HfZr2N2 [P-3m1] / DFT-r2SCAN / cell volume per atom: 14.3 Å^3/atom
ZrBr [Fm-3m], no spin / DFT-r2SCAN / cell volume per atom: 21.4 Å^3/atom [experimental value: ZrBr (R-3m): volume 24.86 Å³/atom (diffraction)]
LiMgIrGa [F-43m, no. 216] / DFT-r2SCAN / cell volume per atom: 14.4 Å^3/atom
Hg2GeSiAs4 [I-4] / r2SCAN+rVV10 / cell volume per atom: 24.4 Å^3/atom
Zr2F [P-3m1, no. 164] / DFT-r2SCAN / cell volume per atom: 17.3 Å^3/atom
MnGa4 [Im-3m, no. 229] / DFT-r2SCAN / cell volume per atom: 17.3 Å^3/atom
Hf5RhSb2 [I4/mcm, no. 140] / DFT (LDA) / cell volume per atom: 19.7 Å^3/atom
CaTeO4 [Pbcn, no. 60] / r2SCAN+rVV10 / cell volume per atom: 13.6 Å^3/atom [experimental value: CaTeO4 (Pna21): volume 16.87 Å³/atom (293 K, diffraction)]
Mg8In7WF40 [C2, no. 5] / DFT-r2SCAN / cell volume per atom: 13.1 Å^3/atom
Ag2MgSiSe4 [I-42m, no. 121] / r2SCAN+rVV10 / cell volume per atom: 24.8 Å^3/atom
ZnBeGe2N4 [Pc] / DFT-r2SCAN / cell volume per atom: 10.3 Å^3/atom
LaGaTe2 [R-3m, no. 166] / DFT-r2SCAN / cell volume per atom: 34.8 Å^3/atom
ThCCl [C2/m, no. 12] / r2SCAN+D4 / cell volume per atom: 21.9 Å^3/atom
BaPdGa [Pnma, no. 62] / DFT-r2SCAN / cell volume per atom: 26.2 Å^3/atom
Mg15Sn16GeP32 [I-4] / r2SCANh / cell volume per atom: 25.0 Å^3/atom
GdMgAu [P-62m, no. 189] / DFT-r2SCAN / cell volume per atom: 23.1 Å^3/atom [experimental value: volume 22.72 Å³/atom (diffraction)]
Ta2Te3 [C2/m, no. 12] / r2SCAN+D3 / cell volume per atom: 26.3 Å^3/atom [experimental value: volume 25.83 Å³/atom (diffraction)]
YCo2In [Pmma, no. 51] / DFT-r2SCAN / cell volume per atom: 18.2 Å^3/atom
MgHgTe2 [R3m, no. 160] / DFT-r2SCAN / cell volume per atom: 34.5 Å^3/atom
K2SO4 [Pnma, no. 62] / DFT-HSE06 / cell volume per atom: 15.9 Å^3/atom [experimental value: volume 15.36 Å³/atom (200 K, diffraction)]
Gd3Y5O12 [R-3, no. 148] / DFT-r2SCAN / cell volume per atom: 15.2 Å^3/atom
LiCuSe2 [P2_1/c, no. 14] / r2SCAN+rVV10 / cell volume per atom: 18.7 Å^3/atom
Zr40Si10N19Cl [Cm, no. 8], NM calculation / DFT-r2SCAN / cell volume per atom: 15.5 Å^3/atom
In2SnTe [Cmcm, no. 63] / r2SCAN+rVV10 / cell volume per atom: 29.0 Å^3/atom
Cu3Sn [P6_3/mmc, no. 194] / r2SCAN+rVV10 / cell volume per atom: 13.8 Å^3/atom [experimental value: Cu3Sn (Cmcm): volume 14.27 Å³/atom (293 K, diffraction)]
Na2Y2B2TeO10 [P2_1/c, no. 14] / r2SCAN+rVV10 / cell volume per atom: 11.9 Å^3/atom [experimental value: volume 12.00 Å³/atom (293 K, diffraction)]
wurtzite CoO / DFT-HSE06 / cell volume per atom: 11.9 Å^3/atom [experimental value: CoO (Fm-3m): volume 9.68 Å³/atom (diffraction)]
CuGa2AsSe2 [Cm, no. 8] / DFT-r2SCAN / cell volume per atom: 22.2 Å^3/atom
In24V7AsO56 [Fmm2, no. 42] / DFT-r2SCAN / cell volume per atom: 11.9 Å^3/atom
LaGaOSe2 [Pca2_1, no. 29] / r2SCAN+rVV10 / cell volume per atom: 21.6 Å^3/atom
SrZnSbF [P4/nmm, no. 129] / DFT-r2SCAN / cell volume per atom: 21.8 Å^3/atom
V2Pt3 [I4/mmm, no. 139] / DFT-PBEsol / cell volume per atom: 14.0 Å^3/atom